LiAc2BiO6 in P21/c
functional: DFT-r2SCAN
V/N: 14.3 A^3/atom

Li2HfS3 in C2/c
functional: DFT-r2SCAN
m_h at 5° to [001]: 0.37 m_e
b-axis hole effective mass: 0.85 m_e
m_h* (5° from a*): 1.2 m_e

Ti3Ag in P4/nmm
functional: DFT-r2SCAN
spectral reflectance R(λ) at 450 nm: 54 %
spectral reflectance R(λ) at 550 nm: 57 %
spectral reflectance R(λ) at 633 nm: 62 %
spectral reflectance R(λ) at 650 nm: 62 %

Ag2InBS4 in I-4
functional: DFT-r2SCAN
electron mass m* in the basal (ab) plane: 0.22 m_e
c-axis electron effective mass: 0.21 m_e

Ba2Zn4Ga in P21/m
functional: DFT-r2SCAN
Ba 5d PDOS at E_F (states/eV/Ba atom): 1.03
Zn 3d PDOS at E_F (states/eV/Zn atom): 0.009
Ga 4s PDOS at E_F (states/eV/Ga atom): 0.063
Ga 4p PDOS at E_F (states/eV/Ga atom): 0.64

Tl2U3MoO12 in C2/m
functional: r2SCAN+U
Tl 6s orbital occupancy per atom: 1.9
thallium 6s band centre (filled states only, valence band top at zero): -4.10 eV
Tl 6p orbital occupancy per atom: 0.4
thallium 6p band centre (filled states only, valence band top at zero): -3.48 eV
U 6d orbital occupancy per atom: 1.7
uranium 6d band centre (filled states only, valence band top at zero): -4.46 eV

Ag2Zn(CO3)2 in R-3
functional: DFT-r2SCAN
electron DOS mass m_de: 0.68 m_e
effective density of states in the conduction band at 300 K: 1.4e+19 cm⁻³
energy difference between the first and second conduction bands: 2.03 eV
effective mass of a hole (m*_h): 6.1 m_e
density-of-states mass m_d* for holes: 11 m_e
effective density of states in the valence band at 300 K: 9.7e+20 cm⁻³

NaPdAuO4 in Imma
functional: DFT-r2SCAN
electron DOS mass m_de: 15 m_e
effective density of states in the conduction band at 300 K: 1.5e+21 cm⁻³
energy difference between the first and second conduction bands: 0.19 eV
effective mass of a hole (m*_h): 2.6 m_e
density-of-states mass m_d* for holes: 6.6 m_e
effective density of states in the valence band at 300 K: 4.3e+20 cm⁻³

CsLuFeO3 in Cmcm
functional: r2SCAN+U
E_form: -2.37 eV atom⁻¹

Sc5CoIr4 in P4/mmm
functional: DFT-r2SCAN
optical absorption per unit volume of a small spherical particle in water between 400 and 700 nm: 20 μm²/μm³
optical absorption per unit volume of a small spherical particle in water between 700 and 1350 nm: 4.1 μm²/μm³

Ti3IrCu2 in Cmmm
functional: DFT-r2SCAN
total DOS at the Fermi energy calculated with SOC: 0.75 per eV per atom
SOC-corrected cohesive energy: 5.09 eV atom⁻¹

Sc2Ni3P4 in P-4m2
functional: DFT-r2SCAN
DOS(E_F): 0.31 per eV per atom

ordered Ba1.5Ca0.5Mg in P4/mmm
functional: DFT-r2SCAN
modulus of rigidity: 9.5 GPa
elastic modulus (E): 23.3 GPa
ν: 0.23
volumetric mass density: 3.00 g/cc
bulk modulus: 14.4 GPa
universal anisotropy index (5G_V/G_R + K_V/K_R − 6): 1.6

Ti4CoSb2 in I4/mcm
functional: DFT-r2SCAN
remark: metallic, and in good metals electrons carry most of the heat
Pugh ratio (K/G): 1.48
longitudinal elastic wave velocity (v_l): 5.33 km/s
S-wave velocity V_S: 3.18 km/s
mean sound velocity v_m: 3.52 km/s
Debye temperature: 396 K
κ_min: 0.93 W/(m K)

C7H8BrCuNO in P-1
functional: r2SCAN+rVV10
magnetic moment: 0.00 μB per atom

CaV2Ru3 in P4/mmm
functional: DFT-r2SCAN
E_form: -0.18 eV atom⁻¹

MgCuP in Pnma
functional: r2SCAN shifted to the HSE06 gap
long-wavelength index of refraction: 3.54
electronic contribution to the dielectric constant: 12.6
index of refraction at 589 nm: 4.26
birefringence Δn at long wavelengths: 0.084
589 nm birefringence: 0.429
direct absorption onset at α = 1 μm⁻¹: 1.61 eV

YCu2In3 in P6/mmm
functional: DFT-r2SCAN
color coordinate L*: 83
CIELAB red-green coordinate a*: 1
yellowness (b*): 3
chroma C*: 4

C20H14N2 in P-1
functional: r2SCAN+rVV10
V/N: 9.8 A^3/atom
expt.: volume 10.50 Å³/atom (173 K, diffraction)

Zr2W2C3 in C2/m
functional: DFT-r2SCAN
elastic constant C11: 354 GPa
elastic constant C12: 140 GPa
elastic constant C13: 207 GPa
elastic constant C22: 417 GPa
elastic constant C23: 107 GPa
elastic constant C33: 486 GPa

Y2Rh2Si in C2/c
functional: DFT-r2SCAN
interband imaginary permittivity ε″ at 0.5 eV: 52
interband imaginary permittivity ε″ at 0.75 eV: 44
interband imaginary permittivity ε″ at 1 eV: 39
interband imaginary permittivity ε″ at 1.25 eV: 29
interband imaginary permittivity ε″ at 1.5 eV: 22
interband imaginary permittivity ε″ at 2 eV: 15

FePtSb4 in P2/m
functional: DFT-r2SCAN
Fe 3d orbital occupancy per atom: 7.0
mean energy of the filled iron 3d states measured from the Fermi level: -2.00 eV
Pt 5d orbital occupancy per atom: 9.0
mean energy of the filled platinum 5d states measured from the Fermi level: -4.04 eV
Sb 5s orbital occupancy per atom: 1.7
mean energy of the filled antimony 5s states measured from the Fermi level: -9.45 eV

Sc7Zr2 in Cmcm
functional: DFT-r2SCAN
magnetization: 0.16 T
spin polarization ratio at the Fermi level: -15 %

Bi2TeSe2 in Immm
functional: r2SCAN+rVV10
bandgap pressure coefficient α_P: -193 meV/GPa
theoretical ∂E_g/∂(ln V): 4.24 eV
theoretical change in the smallest direct energy gap per unit volumetric strain: 4.24 eV
bulk modulus: 22.0 GPa